DFT results

At the SevenNet-0 (machine-learned potential) level, Cs4PbSb4Sn3 (P3m1) shows a lowest optical phonon at the zone centre (negative if imaginary) of 19.10 cm⁻¹. According to DFT-PBEsol, InAlAsSb (Pmm2) has a volume of 28.4 Å³ per atom. At the DFT (LDA) level, GeO8SnSr4 (C2/m) (remark: doubtful: it includes the strain energy of another functional's geometry) shows an energy of formation of -2.83 eV per atom. According to MACE-MPA-0 (machine-learned potential), B3GaInSb5 (Cm) has a bulk modulus of 69 GPa. At the DFT-PBEsol level, Cl6K2RbSc (R-3) (+1% uniaxial strain along [11-20]) shows a volume of 31.4 Å³ per atom. In experiments on Mg0.2Zn0.8O (wurtzite, P63mc), the band gap is 3.58 eV (film, 300 K, UV-Vis transmittance and reflectance). According to DFT-HSE06, MgO5Zn4 (I4/m) has a calculated band gap of 3.14 eV. According to optB88-vdW, IrNi3Y2 (R-3m) has a density of states within about 0.2 eV of the Fermi level of 0.909 states/eV per atom. At the r2SCAN+D3(BJ) level, C4O6 (P2_1/c) shows a volume of 11.1 Å³ per atom.